Calculated properties

We ran PET-OMAD-S (machine-learned potential) on Ba2 La1 O6 V1 (#225) and found that its volume is 15.2 Å³ per atom.

We ran PBEsol on Fe4Pd5 (I4/mmm) and found that its volume is 13.4 Å³ per atom.

We ran r²SCAN on FeCo4Ga3 (P4/mmm) and found that its volume is 11.6 Å³ per atom.

When ordered HgS0.8Te0.2 (#82) is calculated with Stillinger-Weber (force field), the volume is 26.6 Å³ per atom.

When Ga2 S4 Te1 (#12) is calculated with vdW-DF2, the volume is 27.0 Å³ per atom.

We ran r²SCAN on Nb3 Zr4 (#139) and found that its volume is 20.7 Å³ per atom.

When NaCl-type tin monoarsenide (pressure: 4 GPa) is calculated with LDA, the volume is 21.8 Å³ per atom.

We ran PBEsol on B1 In1 Sb2 (#115) (-2% uniaxial strain parallel to [100]) and found that its volume is 25.1 Å³ per atom.

When Bi1 Cs1 Te2 (#166) is calculated with r²SCAN, the volume is 41.5 Å³ per atom.

When PtIn2 (Fm-3m) (-2.4% biaxial strain in the (111) plane) is calculated with BLYP, the volume is 23.7 Å³ per atom. As measured, unstrained PtIn2 (Fm-3m) has a volume of 21.48 Å³/atom (diffraction).

When Al2 As4 In4 N1 Sb1 (#6) (+1.5% uniaxial strain parallel to [100]) is calculated with PET-MAD-S 1.6 (machine-learned potential), the volume is 25.1 Å³ per atom.

We ran PBEsol on Cl4 Cs2 In1 Na1 (#10) and found that its volume is 33.3 Å³ per atom.